Calculated properties

| Formula | Symmetry | Case | Theory | Remark | Calculated energy band gap [eV] | measured |
|---|---|---|---|---|---|---|
| ordered GaSe0.5S0.5 | No. 160 | - | r2SCAN+rVV10 | - | 1.67 | - |
| Ag2InSbSe4 | No. 69 | - | HSE | - | 0.00 | - |
| COTe | R3m | +2% uniaxial strain along [11-20] | vdW-DF-cx | - | 2.78 | - |
| FeSi5 | No. 140 | ε_biax = -2% in the (001) plane | AM05 | - | 0.00 | - |
| Sc4AlC2Pb | No. 187 | - | HSE | - | 0.00 | - |
| SrY3Mg4 | P4/mmm | on the lattice of SrCa3Mg4 | HSE | - | 0.00 | - |
| In2GaAlP4 | No. 160 | ε_biax = -0.8% in the (0001) plane | GGA-PBEsol | - | 0.87 | unstrained Al0.25Ga0.25In0.5P (alloy, F-43m): band gap = 2.25 eV (disordered alloy, at direct-indirect crossover composition) |
| Y2Si2Se7 | C2/m | - | GGA-PBEsol | - | 0.31 | - |
| TaO2 | No. 88 | - | HSEsol | - | 1.27 | TaO2 (P42/mnm): band gap = 0.3 eV (film, spectroscopic ellipsometry) |
| C17H10N5O8Te4 | No. 2 | - | HSE06+D3(BJ) | doubtful: the cell isn't fully relaxed | 1.32 | - |
| C6H12Te2 | P-1 | - | HSEsol | - | 1.51 | - |
| Y3Ni2MnAl3 | No. 189 | - | MS-B86bl | - | 0.00 | - |
| FeRh | No. 51 | - | GGA-PBEsol | not the ground state | 0.00 | - |
| H4MnBi3NS6 | No. 146 | - | HSE | - | 2.12 | - |
| GeS2 | P42/nmc | at 3 GPa | HSE06+D3 | - | 2.50 | GeS2 (phase not stated) at ambient pressure: band gap = 3.4 eV |
| BaEuIrZn6 | No. 156 | lattice fixed to that of BaCaIrZn6 | r²SCAN | - | 0.00 | - |